Calculated properties

## Ti3Pt (space group Pm-3n), at 4.5 GPa
SevenNet-0 (machine-learned potential) results
atomic volume: 15.6 Å³/atom
measured: Ti3Pt (Pm-3n) at ambient pressure: volume 15.91 Å³/atom (diffraction)

## Mg2PN3 (space group Cmc21), -1% biaxial strain in the (100) plane
HSE results
computed smallest direct gap: 5.834 eV

## rock-salt YN, +3% uniaxial strain along [001], other dimensions held
QSGW results
computed band gap: 1.40 eV
measured: unstrained YN (Fm-3m): band gap 1.5 eV

## CsNaCdTe<sub>2</sub> (space group I-4m2)
GGA-PBEsol results
remark: without LO-TO splitting
maximum zone-center phonon frequency (no LO-TO splitting): 207 cm-1

## TiB<sub>3</sub>N<sub>4</sub> (space group Pm)
r²SCAN results
ΔH<sub>f</sub>: -1.07 eV/atom

## Ti<sub>2</sub>PtCuAl<sub>4</sub> (space group Amm2)
r²SCAN results
EPC constant λ: 0.515
mean free path l<sub>e</sub> of conduction electrons at 300 K: 3.030 nm

## HfAgCu (space group P4/nmm)
PET-OMat-S (machine-learned potential) results
second-order elastic constant C<sub>44</sub>: 38.89 GPa
Poisson's ratio ν<sub>H</sub> in the Hill approximation: 0.420

## HfAgNiAl (space group P63mc), on the lattice of HfPdNiAl
GGA-PBEsol results
phonon-limited in-plane resistivity ρ<sub>ab</sub> at 300 K: 26.60 μΩ cm
e-ph resistivity at 300 K (I ∥ c): 63.79 μΩ cm
EPC constant λ: 0.338
mean free path l<sub>e</sub> of conduction electrons at 300 K: 5.141 nm